Crystal & Symmetry & System & experiment & Functional & Remark & Highest zone-center phonon [cm⁻¹] \\
\hline
rhombohedral NbTaCSi & R3m & - & - & SevenNet-l3i5 (machine-learned potential) & without LO-TO splitting & 549 \\
Co2IrPd2Si5 & P4mm & - & - & PET-OMat-S (machine-learned potential) & without LO-TO splitting & 378 \\
BN & - & 2D form, in-plane εxx = εyy = +2.25% & - & Tersoff (force field) & without LO-TO splitting & 1529 \\
trigonal CdZnSeTe & P3m1 & +1.6% uniaxial deformation along [11-20] & - & Stillinger-Weber (force field) & without LO-TO splitting & 296 \\
monoclinic BeHg2Zn2O5 & C2/m & - & - & MACE-MPA-0 (machine-learned potential) & without LO-TO splitting & 850 \\
SnLa2TiO6 & R-3 & - & - & SevenNet-l3i5 (machine-learned potential) & without LO-TO splitting & 604 \\
Al4PAs2Sb & Cm & - & - & PET-OMat-S (machine-learned potential) & without LO-TO splitting & 403 \\
trigonal YGaAl2N4 & P3m1 & in the ScGaAl2N4 lattice & - & PBE & without LO-TO splitting & 829 \\
hexagonal In2Si3O9 & P6_3/mcm & - & - & MACE-MPA-0 (machine-learned potential) & without LO-TO splitting & 1048 \\
Al3AsSb2 & Imm2 & +1.6% biaxial strain in the (001) plane & - & LDA & without LO-TO splitting & 341 \\
orthorhombic Sr3NbRu2O9 & Cmmm & - & - & MACE-MPA-0 (machine-learned potential) & without LO-TO splitting & 694 \\
trigonal Al4Te2SeS & P3m1 & - & - & SevenNet-l3i5+D3(BJ) (machine-learned potential) & without LO-TO splitting & 493 \\
Cu3Au-type Pt3Zn & - & in the Pt3Ag lattice & - & PBEsol & without LO-TO splitting & 175 \\
cubic Li6AsO5Cl & F-43m & - & - & PBEsol & without LO-TO splitting & 812 \\
SnPb6Ge7 & C2 & - & - & PET-OMat-S (machine-learned potential) & without LO-TO splitting & 193 \\
Ti3NbN4 & Cmmm & - & - & PBEsol & without LO-TO splitting & 610 \\
tetragonal CuGaSeTe & P4/mmm & - & - & MACE-MPA-0 (machine-learned potential) & without LO-TO splitting & 121 \\
cubic ordered AlAs0.75P0.25 & P-43m & - & - & PBE & without LO-TO splitting & 385 \\
cubic ZnSb2 & Pa-3 & - & - & LDA & without LO-TO splitting & 178 \\
GeSi3 & P-4m2 & - & Si0.75Ge0.25 (diamond-type random alloy, Fd-3m): highest zone-centre phonon = 502 cm⁻¹ (film, 300 K, Raman scattering) & PET-OMAD-S (machine-learned potential) & without LO-TO splitting & 483 \\
γ-MgH2 & - & input cell of Pbcn symmetry & - & r²SCAN & without LO-TO splitting & 1493 \\
orthorhombic ordered W0.5Mo0.5 & Cmmm & under biaxial strain of -1% in the (010) plane & - & PBE & without LO-TO splitting & 249 \\
NbRuCoAl & P4mm & -1% uniaxial strain along [001] & - & PBEsol & without LO-TO splitting & 391 \\
TiTaRu2 & Fm-3m & at 12 GPa & - & PBE & without LO-TO splitting & 233 \\